crystal	symmetry	system	expt.	theory	remark	mean atomic volume [Å³ per atom]
ordered PtSe₁.₅Te₀.₅	#156	-	-	optPBE-vdW	-	23
Au₄Bi₄SiSn	#6	biaxially strained by -0.75% in the (001) plane	-	GGA-PBEsol	-	25
HgP2	Pna21	-	-	GGA-PBEsol	-	23
YRuZnSi2	I-4m2	-	-	r2SCAN meta-GGA	-	16
ScSiZn₂	#123	-	-	PET-OMat-S (machine-learned potential)	-	16
3R-MoSe₂	-	biaxially strained by +1.2% in the (0001) plane	-	r²SCAN+D3(BJ)	-	21
NbNi₅	#216	at 2 gigapascals	-	GGA-PBEsol	-	11
AgBaLaS₃	#63	-	-	GGA-PBEsol	-	25
GaAsSiS	P3m1	-	-	rev-vdW-DF2	-	23
MoPt₃Ru₃Ta	#187	-	-	r2SCAN meta-GGA	-	15
Hf₂PtSe₈Sn	#10	-1.2% strain applied along the [100] axis	-	rVV10	-	25
Ti2VMo2	R-3m	-	-	r2SCAN meta-GGA	-	15
CrFe₂Pd₂	#139	-	-	HISS	doubtful: the cell isn't fully relaxed	15
H₂SnTe	#166	-	-	rVV10	-	18
Mo₂NbSi₂	#127	-	-	DFT-LDA	-	14
RbKSe6	C2/m	-	-	GGA-PBEsol	-	30
O3-NiO₂	-	-	-	r²SCAN+rVV10	-	10
H₄PtSr₂	#139	biaxially strained by -1% in the (001) plane	-	HSE06 hybrid DFT	-	15
Sc3Ir2In	P4/mmm	-	-	vdW-DF3-opt1	-	18
Al₂MnNi	#65	-	-	r2SCAN meta-GGA	doubtful	13
Cu₃MgNi₂	#191	-	-	r2SCAN meta-GGA	-	13
Al₃AsP₂	#25	-	-	PET-OMAD-S (machine-learned potential)	-	21
AlInSbBi	Pmm2	-1.6% biaxial strain in the (010) plane	-	r2SCAN meta-GGA	-	33
PtS	#84	-	PtS (P42/mmc): volume 18.36 Å³/atom (diffraction)	GFN1-xTB (tight binding)	-	18